Simulation summary

formula  space group  case  measured  functional  remark  result
CaSn₂CdO₄  Pm  -  -  DFT-LDA  -  a-axis lattice constant 5.064 angstrom; b 3.666 angstrom; c 7.703 angstrom; density 5.421 g/cm^3; ⟨dNN⟩ 2.124 angstrom; conventional-cell β 103.5 deg
ordered NiGe₀.₅Si₀.₅  Pmm2  -1.5% uniaxial strain parallel to [100]  -  DFT (PBEsol)  -  a-axis lattice constant 3.026 angstrom; b 3.337 angstrom; c 14.28 angstrom; density 7.533 g/cm^3; ⟨dNN⟩ 2.329 angstrom; shortest center-to-vertex distance in the Ge coordination polyhedron 2.377 angstrom
Ge₂COS  Cc  -0.75% (001) biaxial strain  -  DFT (PBE)  -  hole effective mass mh* harmonically averaged over directions 1.679 m_0; total energy per atom referenced to zero strain 0.809 meV atom⁻¹; average in-plane normal stress (+ tensile, − compressive) -0.884 GPa
GeSnS2Se2  -  sheet, -2.4% biaxial strain in its plane  -  DFT (PBEsol)  -  E_vac − E_VBM 5.51 eV
ordered Sc₀.₆Al₀.₄N  R3̄m  -1.5% (0001) biaxial strain  -  DFT (PBEsol)  -  total energy per atom referenced to zero strain 8.113 meV atom⁻¹; average in-plane normal stress (+ tensile, − compressive) -8.686 GPa
Zr₂NbN₃  P3̄m1  -  -  SevenNet-l3i5 (machine-learned potential)  -  atomic volume 11.8 A^3/atom
CuBiNCl  R3m  -  -  DFT-LDA  -  atomic volume 16.7 A^3/atom
Sb₂SeTe₂  R3m  uniaxial strain ∥ [11̄00]: +1%, transverse dimensions constant  unstrained Sb2SeTe2 (alloy, R-3m): band gap = 0.38 eV (4.2 K, infrared transmission)  HSE06 hybrid DFT  -  calculated VBM–CBM gap 0.30 eV
AlB2-type ScB₂  -  -  -  r2SCAN meta-GGA  -  minimum optical phonon frequency ω_min at the Γ point (imaginary modes negative) 418.5 cm^-1
ordered W₀.₅Mo₀.₅N  Pnnm  -  -  AM05  doubtful: it includes the strain energy of another functional's geometry  ΔE relative to the Cm configuration 4.960 meV atom⁻¹
VSnS₂Se₂  P6̄m2  under 6 GPa  -  PBE+D3(BJ)  -  a-axis lattice constant 3.386 angstrom; c 11.16 angstrom; density 5.870 g/cm^3; ⟨dNN⟩ 2.516 angstrom; mean bond length between the V site and its 6 nearest neighbours 2.479 angstrom
HfZrO4  I-4m2  -  -  DFT (PBE)  -  atomic volume 14.4 A^3/atom
Pb₃STe₂  I4/mmm  uniaxial strain ∥ [001]: +2.4%, transverse dimensions constant  -  PET-MAD-S 1.6 (machine-learned potential)  -  total energy per atom referenced to zero strain 5.309 meV atom⁻¹; σ_uniaxial (tensile > 0) 2.060 GPa
TaWS₂Se₂  P3m1  -  -  r2SCAN+D3(BJ)  -  a-axis lattice constant 3.310 angstrom; c 12.62 angstrom; density 8.141 g/cm^3; ⟨dNN⟩ 2.478 angstrom; shortest center-to-vertex distance in the W coordination polyhedron 2.427 angstrom; largest W–ligand distance in the first coordination shell 2.540 angstrom
high quartz (SiO₂)  -  -  a = 5, c = 5.46 Å (high-temperature quartz, high-temperature phase, above 573 C), density = 2533 kg/m³ (β-quartz, high-temperature phase)  DFT (PBEsol)  -  a-axis lattice constant 5.086 angstrom; c 5.566 angstrom; density 2.400 g/cm^3; ⟨dNN⟩ 1.617 angstrom; shortest center-to-vertex distance in the O coordination polyhedron 1.617 angstrom; largest O–ligand distance in the first coordination shell 1.617 angstrom
CoAgCu₂Al₆  P3m1  -  -  DFT (PBEsol)  -  ΔHf -0.26 eV/atom